Task: estimate the DFT-HSE06 result for LaAl2Si2 (space group P-3m1, no. 164) (+1% equibiaxial strain in (0001)).
Answer: theoretical energy band gap 0.0 eV

Task: estimate the vdW-DF-cx result for AuSnSb (space group P3m1, no. 156).
Answer: ΔEf 0.0 eV/atom

Q: What does DFT-r2SCAN give for Ca2Y2AgAuTe6 (space group Amm2) (-1% biaxial strain in the (001) plane)?
A: The d_max from Te to its first coordination shell is 3.295 Å and the ε⊥ (normal to the (001) plane) is 0.797 %.

Q: What does DFT-HSE06 give for ordered Zn0.25Cd0.75S0.25Se0.5Te0.25 (space group Cm, no. 8) (+3% strain along [010], no Poisson relaxation)?
A: The lowest q = 0 optical phonon frequency ν_opt (minus sign if imaginary) is 37.53 cm⁻¹.

In experiments on unstrained GaTe (C2/m), the highest zone-centre phonon is 284 cm⁻¹ (Raman scattering).
Task: estimate the DFT-PBEsol result for rock-salt GaTe (space group Fm-3m) (+6.75% shear strain between [001] and [110]) (remark: without LO-TO splitting).
Answer: highest Γ-point phonon frequency 97 cm⁻¹

Q: What does DFT-PBEsol give for SrPdMnSiGe (space group C2, no. 5)?
A: The average volume per atom is 18 Å^3/atom.

Task: estimate the N12 result for Ag2HgZrTe4 (space group I-42m, no. 121).
Answer: average volume per atom 33 Å^3/atom

Q: What does DFT-PBEsol give for ordered Sr0.5Ca0.5AuP (space group P-3m1, no. 164) (remark: without LO-TO splitting)?
A: The highest Γ-point phonon frequency is 246 cm⁻¹.

Q: What does DFT-HSE06 give for AlBP2 (space group P-4m2, no. 115)?
A: The theoretical minimum vertical band gap is 1.576 eV.

Task: estimate the r2SCAN+D3(BJ) result for ordered ZrS0.5Se0.5Te (space group Pm, no. 6) (remark: without LO-TO splitting).
Answer: highest Γ-point phonon frequency 288 cm⁻¹

Task: estimate the DFT (LDA) result for TiV3 (space group P4/mmm, no. 123) (cell parameters taken from TiNb3).
Answer: electronic density of states near the Fermi level (within about 0.2 eV) 2.432 states/eV per atom, Fermi-surface average of vF 2.561 10⁵ m/s and max. atomic spin moment ms 0.001 μ_B

Experimentally, Y2O3 (Ia-3) has a highest zone-centre phonon of 592 cm⁻¹ (powder, Raman).
Q: What does DFT-r2SCAN give for monoclinic Y2O3 (remark: without LO-TO splitting)?
A: The highest Γ-point phonon frequency is 612 cm⁻¹.